DFT results

trigonal O₂Ti (P3₂21, no. 154) was studied in GGA-PBEsol, where its theoretical bandgap energy equals 3.43 eV. Experiment gives O2Ti (phase not stated) a band gap of 3.0 eV (bulk).

4H-SiC (P63mc) (-2.4% biaxial strain in the (0001) plane) was studied in GW (G0W0@PBE), where its theoretical bandgap energy equals 2.87 eV. As measured, unstrained SiC (4H, P63mc) has a band gap of 3.26 eV (below 5 K).

Within PBE+D3, rock-salt BeO is found to have a theoretical bandgap energy of 8.10 eV. As measured, BeO (wurtzite, P63mc) has a band gap of 10.6 eV.

Within GW (G0W0@LDA), LiAlCl4 (P-4m2) is found to have a theoretical bandgap energy of 3.61 eV.

hexagonal Mo₃Se₈W (P-6m2, no. 187) (+1% axial strain along [1-100] at fixed cross-section) was studied in DFT-LDA, where its theoretical bandgap energy equals 0.69 eV.

Within GGA-PBEsol, monoclinic O₅WZr (Pm, no. 6) (under biaxial strain of -4.5% in the (100) plane, other dimensions fixed) is found to have a theoretical bandgap energy of 1.98 eV.

Ta2O5 (Pmm2) was studied in HSE06@PBE, where its theoretical bandgap energy equals 3.79 eV. Experiment gives Ta2O5 (phase not stated) a band gap of 3.9 eV.

hexagonal CaO₄Se (P6₂22, no. 180) (constrained to the CaSO₄ lattice) was studied in GGA-PBEsol, where its theoretical bandgap energy equals 4.08 eV.